DFT results

formula, symmetry, method, result, observed
H2Si2C2O, P-3m1, r²SCAN, calculated energy gap 4.06 eV, -
BiAlS3, "P2_1/m, monoclinic", HSE, calculated energy gap 2.80 eV, -
SbAsO3, "P2_1/c, monoclinic", r²SCAN+rVV10, mean atomic volume 16.8 Å^3/atom, volume = 16.22 Å³/atom (diffraction)
BN2S2OF7, P21/m, r²SCAN+rVV10, total magnetic moment per atom 0.00 μB per atom, -